Simulation summary

According to r2SCAN+rVV10, MoSeTe [P6$_{3}$mc] has a volume per atom of 22.7 Å3/atom.
At the PET-MAD-S 1.6 (machine-learned potential) level, Mg$_{3}$Zn$_{3}$S$_{2}$Te$_{2}$Se$_{2}$ [Cm] shows a modulus of rigidity (Hill average) of 21.62 GPa, a Young's modulus (Voigt–Reuss–Hill average) of 56.76 GPa, a max. Γ phonon freq. (computed cell) of 362.0 cm^-1, an E$_{mix}$ (ref. Mg$_{3}$Zn$_{3}$S$_{2}$Te$_{4}$ and Mg$_{3}$Zn$_{3}$S$_{2}$Se$_{4}$, both Cm) of 26.46 meV/atom, a Poisson's ratio (Voigt–Reuss–Hill average) of 0.312 and an isotropic aggregate V$_{P}$ of 4.407 km/s.
According to PET-OMat-S (machine-learned potential), KNbTe$_{2}$ [P$\bar{6}$m2] has a bulk modulus B of 45 GPa.
At the optB88-vdW level, InScCu4 [F-43m] shows an E$_{form}$ of -0.26 eV/atom.
According to r2SCAN, chalcopyrite copper indium disulfide has a lowest optical phonon frequency at Γ (imaginary shown as negative) of 70.22 cm^-1.
At the HSE06 level, Re$_{3}$FeB$_{4}$ [Pm] shows a DOS within ~0.4 eV of E$_{F}$ of 0.350 states/eV per atom, a spin polarisation in the vicinity of the Fermi level of -18.34 % and a largest local spin magnetic moment μ$_{spin}$ of 3.177 μ_B.
According to r2SCAN, ordered Sn$_{0.1}$Ge$_{0.2}$Si$_{0.7}$ [R3m] has a lattice parameter along the a axis of 3.958 Å, a c-axis length of 48.56 Å, a volumetric mass density of 3.484 g/cm^3 and a ⟨d$_{NN}$⟩ of 2.384 Å.
At the MACE-MPA-0 (machine-learned potential) level, W2RhCu [I4/mmm] shows a bulk modulus B of 307 GPa.
At the rVV10 level, tin ditelluride (SnTe$_{2}$) [P6$_{3}$/mmc] (remark: doubtful) shows a lowest optical phonon frequency at Γ (imaginary shown as negative) of -41.51 cm^-1.
At the r2SCAN-L level, Nb$_{3}$WO$_{8}$ [Pm$\bar{3}$m] (+1.6% uniaxial strain along [111]) shows a volume per atom of 10.3 Å3/atom.
At the HSE06 level, Lu$_{2}$Mn$_{3}$NiSi$_{4}$ [C222] (remark: doubtful) shows a volume per atom of 16.6 Å3/atom.
When unstrained CuGaO2 (rhombohedral delafossite, R-3m) is measured, the highest zone-centre phonon is 729 cm⁻¹ (Raman spectroscopy). At the HSE06 level, delafossite copper(I) gallium oxide [R$\bar{3}$m] (-0.5% biaxial strain in the (10-10) plane) (remark: without LO-TO splitting) shows a highest optical phonon frequency at Γ of 740 cm^-1.
At the r2SCAN level, LaPtSiN [P4/nmm] shows an E$_{form}$ of -1.37 eV/atom.
At the AFQMC level, magnesium silicofluoride (MgSiF$_{6}$) [Fm$\bar{3}$m] shows an atomisation energy per atom of 5.050 eV/atom.
According to r2SCAN+D3(BJ), Bi$_{3}$SbSeTe$_{5}$ [Cm] has a hole eff. mass (directional harmonic avg.) of 0.166 mₑ, a max. Γ phonon freq. (computed cell) of 160.6 cm^-1 and an E$_{mix}$ (ref. Sb$_{4}$SeTe$_{5}$ and Bi$_{4}$SeTe$_{5}$, both C2/m) of 3.771 meV/atom.
At the HSE06 level, Ca6InGaO2 [Fm-3m] shows a DOS within ~0.4 eV of E$_{F}$ of 0.456 states/eV per atom and a max. Γ phonon freq. (computed cell) of 332.6 cm^-1.
According to HSEsol, Na2CuAsS4 [I-42m] (remark: without LO-TO splitting) has a highest optical phonon frequency at Γ of 414 cm^-1.
According to vdW-DF, hexagonal Sb$_{2}$Te (+1.6% uniaxial strain along [1-100], other dimensions held) has a DOS within ~0.2 eV of E$_{F}$ of 0.078 states/eV per atom, a strain energy of 1.995 meV/atom and a uniaxial stress (tension positive) of 0.914 GPa.
According to PET-OMAD-S+D3(BJ) (machine-learned potential), Mg$_{2}$Zn$_{4}$Se$_{4}$STe [P1] has a volume per atom of 23.1 Å3/atom.
At the HSE06 level, Y$_{2}$ScInN$_{4}$ [Cmmm] (-3% uniaxial strain along [010]) shows a computed band gap E$_{g}$ of 1.79 eV.
At the HISS level, PbCdSnS$_{3}$ [P3m1] (+1.5% biaxial strain in the (0001) plane) shows a computed E$_{g}$^dir of 1.101 eV, a strain energy of 3.402 meV/atom and a ⟨σ$_{∥}$⟩ (tension positive) of 1.523 GPa.
According to TM, Sc$_{2}$GaAlN$_{4}$ [P2/m] (remark: doubtful) has a conduction-band effective mass of 0.42 mₑ.
At the vdW-DF level, Ag2CoSnS4 [I-42m] (-0.8% biaxial strain in the (100) plane) shows a net spin moment of 0.00 μB/atom.
According to PET-MAD-S 1.6 (machine-learned potential), Ag$_{2}$CdGeSe$_{2}$Te$_{2}$ [Fmm2] has a bulk modulus B of 46 GPa.